Computed values

Task: estimate the r2SCAN meta-GGA result for K$_2$LiAgSe$_2$ [P$\bar{4}$m2, No. 115].
Answer: V/N 25.4 A^3/atom

Q: What does DFT (PBEsol) give for Nb$_4$InC$_2$Se [P$\bar{6}$m2, No. 187]?
A: The V/N is 14.9 A^3/atom.

Q: What does r2SCAN meta-GGA give for ordered Cs$_{0.75}$Rb$_{0.25}$Se$_3$ [P1, No. 1]?
A: The V/N is 35.7 A^3/atom.

Q: What does PET-OMAD-S (machine-learned potential) give for Ir$_2$PbGe [Pmc2$_1$, No. 26]?
A: The V/N is 18.1 A^3/atom.

Task: estimate the PET-OMAD-S (machine-learned potential) result for PbSn$_3$Te$_2$Se$_2$ [Cmmm, No. 65].
Answer: V/N 29.5 A^3/atom

Q: What does PET-MAD-S 1.6 (machine-learned potential) give for La$_5$In$_3$ [I4/mcm, No. 140]?
A: The V/N is 32.3 A^3/atom.

Q: What does MACE-MPA-0 (machine-learned potential) give for Bi$_4$O$_4$TeS [Cmmm, No. 65]?
A: The V/N is 19.2 A^3/atom.

Task: estimate the DFT (PBEsol) result for Ti2Ag [I4/mmm].
Answer: V/N 16.6 A^3/atom

Task: estimate the PET-OMat-S (machine-learned potential) result for ScPt$_4$In$_3$ [C2/m, No. 12].
Answer: V/N 18.8 A^3/atom

Task: estimate the EAM (force field) result for Ni$_3$PtPd$_3$Al [C2/c, No. 15].
Answer: V/N 13.6 A^3/atom

Q: What does SevenNet-0 (machine-learned potential) give for Pt2Ag3 [I4/mmm]?
A: The V/N is 16.9 A^3/atom.

Q: What does r2SCAN meta-GGA give for Rb$_2$HfF$_6$ (rubidium hexafluorohafnate) [P$\bar{3}$m1, No. 164]?
A: The V/N is 16.9 A^3/atom.
In experiments on it, the volume is 17.43 Å³/atom (diffraction).